First-principles data

Task: estimate the DFT-HSE06 result for AgBi3O4I2 (space group Amm2).
Answer: V/N 21.3 Å³ per atom

Q: What does DFT-r2SCAN give for Zr$_5$Ge$_3$ (zirconium germanide) (space group P6$_3$/mcm, no. 193)?
A: The V/N is 19.9 Å³ per atom.

Q: What does DFT-r2SCAN give for AuCu3-type YSn$_3$?
A: The V/N is 25.9 Å³ per atom.

Q: What does rev-vdW-DF2 give for YSiBr (space group P$\bar{3}$m1, no. 164)?
A: The V/N is 24.9 Å³ per atom.

Task: estimate the DFT-r2SCAN result for KDyTi$_2$O$_6$ (potassium dysprosium titanium oxide) (space group Pmc2$_1$, no. 26).
Answer: V/N 11.6 Å³ per atom

Q: What does DFT-r2SCAN give for LiBaAuBiAs (space group P4/nmm, no. 129)?
A: The V/N is 25.6 Å³ per atom.

Task: estimate the DFT-r2SCAN result for PbMgS2 (space group R-3m).
Answer: V/N 22.1 Å³ per atom

Q: What does DFT-r2SCAN give for KTlTe$_3$ (potassium thallium telluride) (space group Imm2, no. 44)?
A: The V/N is 36.1 Å³ per atom.

Task: estimate the DFT-r2SCAN result for Rb2Br3ClF2 (space group R3m).
Answer: V/N 35.9 Å³ per atom

Task: estimate the PBE0 result for BaGaO(BO3) (space group P3).
Answer: V/N 14.6 Å³ per atom

Q: What does DFT-r2SCAN give for NaPd$_2$H$_2$ (sodium palladium hydride) (space group I4/mmm, no. 139)?
A: The V/N is 11.0 Å³ per atom.

Q: What does r2SCAN+rVV10 give for RbSrCl3 (space group R-3)?
A: The V/N is 35.2 Å³ per atom.

Q: What does DFT-r2SCAN give for RbPd$_4$Ge$_3$ (rubidium palladium germanide) (space group P4/mmm, no. 123)?
A: The V/N is 21.0 Å³ per atom.

Q: What does r2SCAN+D4 give for 1T-HfTe2 (space group P-3m1)?
A: The V/N is 31.5 Å³ per atom.

Q: What does DFT-r2SCAN give for fcc Ra?
A: The V/N is 74.4 Å³ per atom.
When Ra (Im-3m) is measured, the volume is 68.22 Å³/atom (diffraction).

Task: estimate the r2SCAN+rVV10 result for KAlSi (space group P63/mmc).
Answer: V/N 27.9 Å³ per atom